DFT (r2SCAN) predicts that Bi on the Ge site (site 6 of 6) in Ge₃C (P3m1) (1 in 24) has a DOS near E_F (about ±0.4 eV) of 0.208 states/eV per atom. DFT (PBEsol) predicts that MgAl₂Si₂ (P-3m1) has an a of 4.062 angstrom, a unit-cell parameter c of 6.589 angstrom, a crystal density of 2.372 g/cc, a mean nearest-neighbour distance of 2.555 angstrom and a minimum interatomic distance of 2.487 angstrom. Experiment gives MgAl2Si2 (P-3m1) a = 4.05, c = 6.74 Å (nanostructure). PBEsol+D3(BJ) predicts that a freestanding sheet of InSe (R3m) (1 layer) (remark: doubtful: it includes the strain energy of another functional's geometry) has a ΔH_f of -0.3 eV atom⁻¹. DFT (r2SCAN) gives the (0001) surface of MoAlSi (P3212) (6.6 Å film) an electron work function of 4.1 eV. MACE-MPA-0 (machine-learned potential) predicts that ordered TiGa₀.₅Al₀.₅ (Pmmm) has a ΔH_f of -0.4 eV atom⁻¹. DFT (LDA) predicts that a neutral P vacancy (site 1 of 4) in Al5P4As (R3m) (30-atom cell) has a mean outward NN displacement Δr around the defect of -0.194 angstrom and a greatest distance moved by any host atom of 0.369 angstrom. PET-OMAD-S+D3(BJ) (machine-learned potential) predicts that a freestanding sheet of ordered In₀.₅Ga₀.₅S (R3m) (2 layers) has an energy of cleavage of 0.5 J/m2. DFT (PBEsol) gives a neutral Sb-on-Te antisite defect in LiSbTe₂ (P-3m1) (36-atom cell, from the pure elements) (remark: doubtful) a ΔE_f of 0.9 eV. HSE06@PBE gives Hf₃Ge₃N₈ (Imm2) a calculated widest DOS gap near the Fermi level E_F of 1.958 eV and a calculated energy gap between occupied and unoccupied states of 1.958 eV. DFT (PBEsol) predicts that Mg₂CdZnTe₄ (P3m1) has an a of 4.485 angstrom and a unit-cell parameter c of 14.80 angstrom. DFT (LDA) predicts that the (110) surface of ThSiO4 (I41/amd) (12.6 Å film) has a valence band maximum below the vacuum level of 7.3 eV. vdW-DF-C09 predicts that a freestanding sheet of Zr₂SSe₂Te (Pm) (2 layers) (remark: doubtful) has an electron work function of 5.1 eV. DFT (LDA) predicts that a freestanding sheet of ZrS₂ (P6₃/mmc) (4 layers) (remark: doubtful: the gap is so narrow that the bands may be crossed or inverted) has a calculated band gap of 0.0 eV. In the lab, bulk ZrS2 (P-3m1) shows a band gap of 1.82 eV. WC predicts that the (001) face of SrZrO₃ (Pnma) (8.6 Å film) has a valence band maximum below the vacuum level of 5.8 eV. DFT (PBEsol) gives TaP (P-6m2) a ΔH_f of -1.0 eV atom⁻¹. DFT (PBE) predicts that Sr2HfTiO6 (I4/m) has a mean electronic dielectric constant ε_∞ of 5.196.